r2SCAN+D3 gives ThCr2Si2-type LaPd2As2 a vL of 4.53 km/s, a transverse elastic wave velocity of 2.26 km/s and a Debye characteristic temperature of 281 K. Experimentally, it has a Debye temperature of 261 K (calorimetric, low-temperature specific heat).
BLYP predicts that cubic ZrC has a vL of 8.03 km/s, a transverse elastic wave velocity of 4.89 km/s and a Debye characteristic temperature of 675 K. When ZrC (Fm-3m) is measured, the longitudinal speed of sound is 8.24 km/s (298 K) and the Debye temperature is 649 K (calorimetric, per gram-atom basis, average or preferred value, low-temperature heat capacity).
PBEsol+U gives rock-salt SmTe (space group Fm-3m) (4f electrons not frozen in the core) a vL of 3.22 km/s, a transverse elastic wave velocity of 1.91 km/s and a Debye characteristic temperature of 188 K. Measurements on it find a Debye temperature of 151 K (NaCl type, 298 K, diffraction, X-ray Debye-Waller factors).
LAK predicts that fcc Al has a vL of 7.52 km/s, a transverse elastic wave velocity of 4.08 km/s and a Debye characteristic temperature of 540 K. As measured, it has a longitudinal speed of sound of 6.42 km/s (298 K), a transverse speed of sound of 3.111 km/s (298 K, quasi-isotropic) and a Debye temperature of 395 K (fcc).